Computed values

When undoped KCl (NaCl type, Fm-3m) is measured, the band gap is 8.5 eV. At the B3LYP level, a neutral vacant K site in rock salt KCl (Fm-3m) (cell size N_atoms = 32) shows a calculated largest spacing between adjacent energy levels near the Fermi level of 5.870 eV, a calculated HOMO-LUMO energy gap ΔEHL of 0.782 eV and a largest on-site spin moment of 0.086 μ_B.
At the PBEsol level, a neutral In-on-Al antisite defect (site 2 of 2) in triclinic indium gallium aluminum arsenide In2Ga3Al2As7 (P1) (cell size N_atoms = 28) shows a calculated largest spacing between adjacent energy levels near the Fermi level of 0.400 eV and a calculated HOMO-LUMO energy gap ΔEHL of 0.400 eV.
As measured, undoped AgAlO2 (Pna21) has a band gap of 2.83 eV. According to PBEsol, Si replacing Al in 2H delafossite AgAlO2 (substituted fraction x = 1/8) has a calculated largest spacing between adjacent energy levels near the Fermi level of 1.142 eV and a calculated HOMO-LUMO energy gap ΔEHL of 0.000 eV.
At the r2SCAN level, a neutral N vacancy (next to 2 In and 4 Sc) in Sc3InN4 (I4/mmm) (32-atom cell) shows a calculated largest spacing between adjacent energy levels near the Fermi level of 0.355 eV and a calculated HOMO-LUMO energy gap ΔEHL of 0.000 eV.